{"formula": "PuAl3", "sg": "Pm-3m", "experimental value": "PuAl3 (9-layer polytype, R-3m): formation enthalpy = -180.7 kJ/mol (solution calorimetry)", "xc": "PBEsol", "E_form [eV atom⁻¹]": -0.41}
{"formula": "K3AlF6", "sg": "I4/mmm", "xc": "HSE06", "computed smallest direct gap [eV]": 7.649}
{"formula": "cubic MgAu2Ga", "sg": "Fm-3m, #225", "case": "fixed MgAu2Al cell", "xc": "PBEsol", "remark": "doubtful", "mean carrier speed at the Fermi energy [10⁵ m/s]": 11.41}
{"formula": "1T-PdTe2", "case": "[0001], [1-100] shear strain component = +0.75%", "xc": "PBEsol", "remark": "doubtful", "mean carrier speed at the Fermi energy [10⁵ m/s]": 6.361}
{"formula": "rhombohedral Y4Zn3Ga", "sg": "R-3m, #166", "xc": "SevenNet-0 (machine-learned potential)", "V/N [Å³/atom]": 23.0}
{"formula": "trigonal MgCd3Zn2Se6", "sg": "P3m1, #156", "xc": "r2SCAN", "elastic tensor component C33 [GPa]": 99.66, "elastic tensor component C44 [GPa]": 15.02, "νH": 0.350, "longitudinal wave velocity of the polycrystalline aggregate [km s⁻¹]": 3.931, "S-wave velocity of the polycrystalline material [km s⁻¹]": 1.886, "Debye temperature (elastic) [K]": 212.4}
{"formula": "tetragonal Cd8Al", "sg": "I4/mmm, #139", "xc": "PBEsol", "ρ [g cm⁻³]": 8.309, "average nearest-neighbor distance ⟨dNN⟩ [Å]": 3.053, "a-axis lattice constant [Å]": 9.244, "c-axis length [Å]": 4.333, "mean Cd-site bond distance (CN = 12) [Å]": 3.078}
{"formula": "tetragonal Ag4InSnSb2", "sg": "P-4m2, #115", "xc": "PBEsol", "density of electronic states g(E) within roughly 0.2 eV on either side of the Fermi level [states/eV per atom]": 0.357}
{"formula": "monoclinic In2ZnTe2", "sg": "P21/m, #11", "xc": "HSE06", "remark": "doubtful: it includes the strain energy of another functional's geometry", "E_form [eV atom⁻¹]": -0.21}
{"formula": "tetragonal PbCd2SeTe2", "sg": "I4/mmm, #139", "case": "fixed PbGe2SeTe2 cell", "xc": "r2SCAN", "density of electronic states g(E) within roughly 0.2 eV on either side of the Fermi level [states/eV per atom]": 0.240}
{"formula": "MgZrPdZn", "sg": "F-43m", "xc": "WC", "density of electronic states g(E) within roughly 0.2 eV on either side of the Fermi level [states/eV per atom]": 0.507, "mean carrier speed at the Fermi energy [10⁵ m/s]": 3.847}
{"formula": "orthorhombic BrI", "sg": "Cmcm, #63", "case": "ε_biax = -1% in the (001) plane", "experimental value": "unstrained BrI (Cmc21): density = 4.4157 g/cm³ (273 K)", "xc": "HSE06+D3", "a-axis lattice constant [Å]": 7.394, "b [Å]": 5.245, "c-axis length [Å]": 8.557, "ρ [g cm⁻³]": 4.140, "average nearest-neighbor distance ⟨dNN⟩ [Å]": 2.713, "minimum first-shell distance around Br [Å]": 2.713}